Simulation summary

## ordered Ba0.75Ca0.25 (Pm-3m)
PBEsol results
theoretical E_gap: 0.0 eV

## copper zinc oxide (Cu2ZnO4) (I4_1/a)
r2SCAN results
theoretical E_gap: 0.3 eV

## BaCaGa4O8 (Imm2), +2% biaxial strain in the (001) plane, other dimensions held
PBEsol results
theoretical E_gap: 3.1 eV

## PtPdNi2Si4 (Pm), +2.25% uniaxial strain along [010], other dimensions held
PBEsol results
theoretical E_gap: 0.0 eV

## Na6CTe (P-6m2), with the lattice vectors of Ag6CTe
PBE results
theoretical E_gap: 0.0 eV

## 1T-HfSe2, at p = 3 GPa
vdW-DF-cx results
theoretical E_gap: 0.0 eV
measured: HfSe2 (P-3m1) at ambient pressure: band gap 1.1 eV

## YAgSeTe (R3m), on the lattice of LaAgSeTe
RPBE results
theoretical E_gap: 1.3 eV

## lead zinc sulfide (PbZnS2) (P3m1)
PBE results
theoretical E_gap: 0.0 eV

## alpha-HgI2 (P42/nmc), -1.2% biaxial strain in the (001) plane
r²SCAN+rVV10 results
theoretical E_gap: 1.4 eV
measured: unstrained HgI2 (P42/nmc): band gap 2.14 eV (300 K)

## Na3AsS4 (P-42_1c), (100) plane strained biaxially by +2.4%, remaining dimensions unchanged
HSE06@PBE results
theoretical E_gap: 2.6 eV

## TiW2Ta2 intermetallic (Cm), -3.6% uniaxial strain parallel to [001]
PBE results
theoretical E_gap: 0.0 eV

## strontium aluminum oxide (SrAl4O7) (C2/c), -1.2% uniaxial strain parallel to [100]
HSE06@PBE results
theoretical E_gap: 5.6 eV
measured: SrAl4O7 (C2/c): optical gap 5.11 eV (powder, doped with 15% Dy3+, combustion synthesis, UV absorption)

## Co2Ni2GeSi3 (Pm), (001)-plane biaxial strain: -1%
vdW-DF results
theoretical E_gap: 0.0 eV

## indium scandium aluminum nitride (In2ScAlN4) (Cm)
GW (G0W0@PBEsol) results
theoretical E_gap: 2.1 eV

## Sc2InAl2N5 (I4/mmm)
r2SCAN results
theoretical E_gap: 1.2 eV

## In2Al2N3P (Pmm2)
PBE+D4 results
theoretical E_gap: 0.0 eV

## CaCdF4 (P4/mmm)
GW (G0W0@PBE) results
theoretical E_gap: 6.9 eV

## lanthanum platinum antimonide (La3Pt3Sb4) (I-43d)
PBEsol results
theoretical E_gap: 0.0 eV

## HfZrAs3Se (P4mm), (110)-plane biaxial strain: +3%
LDA results
theoretical E_gap: 0.0 eV

## TaSi7C8 (P3m1)
PBEsol results
theoretical E_gap: 0.0 eV

## PdPtNi2 intermetallic (P2/m)
PBE results
theoretical E_gap: 0.0 eV

## ordered MnSe0.5Te0.5 (P2/m), -3% uniaxial strain parallel to [001]
HSE06 results
theoretical E_gap: 1.3 eV
measured: MnSe0.5Te0.5 (alloy, P63mc): band gap 2.7 eV (film, UV-visible optical transmission)

## TiSiC2 (P3m1), with the lattice vectors of HfSiC2
GW (G0W0@PBE) results
theoretical E_gap: 1.5 eV

## rock-salt InN (Fm-3m), with the lattice vectors of HfN
WC results
theoretical E_gap: 0.5 eV
measured: unstrained InN (phase not stated): band gap 0.7 eV (approximate, revised value)

## sodium bismuth oxide (NaBiO2) (C2/c), -0.75% uniaxial strain parallel to [001]
HSE06@PBE results
theoretical E_gap: 2.0 eV

## Ba2ZrTiO6 (Fm-3m)
SCAN results
theoretical E_gap: 2.8 eV
measured: Ba2ZrTiO6 (alloy, Pm-3m): band gap 3.3 eV (diffuse reflectance)

## TaNb2N3 (P-6m2), +2.25% biaxial strain in the (0001) plane
PBE results
theoretical E_gap: 0.0 eV

## Cu2Co2PAs (P4mm)
WC results
theoretical E_gap: 0.0 eV

## 15R-SiC (R3m), (0001)-plane biaxial strain: +1.2%
PBEsol results
theoretical E_gap: 1.8 eV
measured: unstrained SiC (15R, R3m): band gap 2.9 eV (300 K)

## Bi4O4TeSe (Cmmm), +2% uniaxial strain parallel to [010]
PBEsol results
remark: doubtful: the gap is so narrow that the bands may be crossed or inverted
theoretical E_gap: 0.1 eV

## zinc-blende SiGe (F-43m), +1.5% biaxial strain in the (001) plane
PBE0@PBE results
theoretical E_gap: 1.4 eV
measured: Si0.5Ge0.5 (alloy, amorphous): optical gap 1.45 eV (film, hydrogenated a-Si,Ge:H, about 50 at.% Ge, glow discharge, Tauc plot)

## wolframite-type ScTaO4, -0.5% uniaxial strain parallel to [100]
PBEsol results
theoretical E_gap: 4.0 eV